{"compound": "CaCd2P2", "space_group": "P-3m1", "observed": "volume 22.28 Å³/atom (diffraction)", "method": "GGA-PBEsol", "volume [Å³ per atom]": 21.7}
{"compound": "HfZrTi2O8", "space_group": "C222", "system": "+0.75% (001) biaxial strain", "method": "PBEsol+U", "energy relative to the unstrained cell [meV/atom]": 0.877, "mean in-plane stress, positive in tension [GPa]": 1.457}
{"compound": "SnSi6C3", "space_group": "Cm", "method": "GGA-PBEsol", "volume [Å³ per atom]": 13.7}
{"compound": "Mg2CdZnO4", "space_group": "P3m1", "system": "+2% (11-20) biaxial strain", "method": "HSE06@PBE", "computed smallest direct gap [eV]": 2.322}